- Zr2Mo2C3 (space group R-3m, No. 166): r2SCAN meta-GGA bulk modulus 251 GPa
- KCdGeAs2 (space group P-1, No. 2): r2SCAN+rVV10 computed lowest direct bandgap 1.13 eV
- D019 LaAl3: r2SCAN meta-GGA ΔH_f -0.5 eV/atom; vs expt.: formation enthalpy = -176 kJ/mol, or -0.456 eV/atom (powder, direct calorimetry)
- LaNiIn4 (space group Cmcm, No. 63): r2SCAN meta-GGA magnetic moment 0.0 μ_B/atom
- Sc2Rh3Au3 (space group Pmmm, No. 47), (111) facet: r2SCAN meta-GGA work function φ 4.3 eV
- SrLaPd (space group Cmcm, No. 63): r2SCAN+rVV10 mean atomic volume 35 Å^3/atom
- Ir3Si2 (space group P-3m1), (10-13) surface: r2SCAN meta-GGA work function φ 5.1 eV
- LiMnO4·3H2O (space group P6_3mc, No. 186): derived from the RPA on the volume (on r2SCAN's orbitals) theoretical density from the RPA equilibrium volume 2.179 g/cm3; vs expt.: density = 2.06 g/cm³